Simulation summary

[r2SCAN] InCrO3 (No. 148): volume = 11.2 Å³/atom
[r²SCAN+D3(BJ)] 1T-platinum(IV) sulfide: modulus of rigidity (Hill average) = 36.49 GPa, isotropic Young's modulus in the Voigt–Reuss–Hill (VRH) scheme = 88.34 GPa, C11 = 215.0 GPa, C12 = 63.83 GPa, C13 = 27.13 GPa, C33 = 24.94 GPa
[rev-vdW-DF2] HgIrCl6 (C2) (remark: doubtful): formation energy per atom = -0.63 eV atom⁻¹
[HSE06] CaBi2O4 (No. 12): theoretical bandgap = 2.98 eV
[r²SCAN+rVV10] SrCrMn2F8 (No. 65) (remark: not the ground state): volume = 14.4 Å³/atom
[r2SCAN] In3AlP4 (No. 166): lattice parameter along the a axis = 3.807 Å, lattice constant c = 37.41 Å
[Hartree-Fock] laurionite-type BaHOCl, neutral interstitial H, calculated in a cell of 32 atoms: total magnetization of the cell = 1 μ_B, max. atomic spin moment m_s = 0.077 μ_B
[PBEsol] (111)-oriented K2VBr6 surface (No. 225), 5.9 Å slab: work function Φ = 5.47 eV
[vdW-DF3-opt1] fluorite-type PtSn2 (Fm-3m): DOS within ~0.2 eV of E_F = 0.359 states/eV per atom, avg. Fermi velocity v_F = 8.881 10⁵ m/s
[PBEsol] La3InO6 (No. 36), Cd dopant on an In site, 1 out of 4: substitution energy E_sub = 2.57 eV
[r2SCAN] Hf2ZrPd4Si4 (No. 71): lattice parameter along the a axis = 3.967 Å, lattice constant b = 6.779 Å, lattice constant c = 13.04 Å, crystal density = 9.341 g cm⁻³, mean NN distance = 2.524 Å, closest atom–atom distance = 2.392 Å
[HSE06] ZrPd14Sn (No. 123): DOS within ~0.4 eV of E_F = 0.610 states/eV per atom
[r²SCAN+D3(BJ)] scandium dioxide (ScO2) (No. 12), (010) face, 8.4 Å slab: EA = 1.57 eV
[SCAN] Ca2Rh4AlSi3 (No. 115), neutral Si vacancy (5-fold site), 40 atoms per supercell, pure elements as reference (remark: doubtful: it includes the strain energy of another functional's geometry): defect formation energy = 3.44 eV
[LDA] (100)-oriented Rh3In surface (No. 139), 7.9 Å slab: DOS within ~0.2 eV of E_F = 1.262 states/eV per atom
[HSE06] (010)-oriented Cd4ZnTe5 surface (No. 8), 4.5 Å slab: VBM depth below vacuum = 5.88 eV
[PBEsol] TiCo4Al3 (No. 139), neutral Co-on-Al antisite defect (site 2 of 2), calculated in a cell of 32 atoms: DOS within ~0.4 eV of E_F = 0.702 states/eV per atom, max. atomic spin moment m_s = 1.467 μ_B
[HISS] Ag9Cu (P2/m): theoretical bandgap = 0.00 eV
[r2SCAN] (001)-oriented KLiCu2Cl4 surface (No. 23), 12.0 Å slab: EA = 2.67 eV
[HSE06] tetragonal spinel ZnV2O4, Ga dopant on a vanadium site, 1 out of 8 (remark: doubtful: it includes the strain energy of another functional's geometry): substitution energy E_sub = 2.37 eV
[SCAN+rVV10] (010)-oriented MgCu2SiSSe3 surface (No. 8), 4.0 Å slab: EA = 3.13 eV
[r2SCAN] CuGe2P3 (No. 9): closest atom–atom distance = 2.250 Å
[HSE06] ferroelectric LiNbO3 (R3c), Se substituting for Nb, 1 in 8: theoretical largest gap near E_F = 2.133 eV, theoretical energy separation between the highest filled and lowest empty states = 1.038 eV, total magnetization of the cell = 1 μ_B, max. atomic spin moment m_s = 0.157 μ_B [lab value: undoped LiNbO3 (R3c): band gap = 3.97 eV (optical absorption edge)]
[optPBE-vdW] TaIr2Cu (No. 123), Hf dopant on a Ta site, 1 out of 8: DOS within ~0.4 eV of E_F = 0.265 states/eV per atom